- InGaS$_2$ in P6$_3$mc: PBE+D3(BJ) theoretical band gap 1.0 eV
- (010)-oriented TlGaAlP$_3$ surface in Imm2, slab thickness = 4.0 Å: HSE06@PBE theoretical band gap 2.1 eV
- HfPtS4 in C2/m: rVV10 theoretical band gap 0.4 eV
- 2H delafossite GaCuO$_2$: r2SCAN+D3(BJ)-ATM theoretical band gap 1.3 eV; vs observed: GaCuO2 (delafossite): optical gap = 3.6 eV (direct absorption edge)
- 1T-hafnium diselenide: LDA (VWN) (remark: doubtful: the gap is so narrow that the bands may be crossed or inverted) theoretical band gap 0.1 eV; vs observed: band gap = 1.1 eV
- galena (lead sulfide): HSE06 theoretical band gap 0.7 eV; vs observed: band gap = 0.42 eV (NaCl type)
- CsSeO4 in I41/amd, (001) surface, 14.6 Å film: GGA-PBE theoretical band gap 0.0 eV
- (110)-oriented zinc-blende TlBi surface, slab thickness = 4.8 Å: r²SCAN theoretical band gap 0.5 eV
- (11$\bar{2}$0)-oriented HfZr surface in P$\bar{6}$m2, slab thickness = 6.4 Å: GGA-PBE theoretical band gap 0.0 eV
- CrNiTe$_2$, (11$\bar{2}$0) slab, thickness ~8 Å, Se replacing the outermost Te atoms: GGA-PBEsol theoretical band gap 0.0 eV
- (001)-oriented Sc$_2$InN$_3$ surface in Immm, slab thickness = 4.8 Å: GGA-PBEsol theoretical band gap 0.0 eV
- rosiaite (lead metaantimonate): LAK theoretical band gap 2.9 eV; vs observed: optical gap = 3.54 eV (taking the edge as indirect, at an unstated temperature, by diffuse reflectance, on a powder)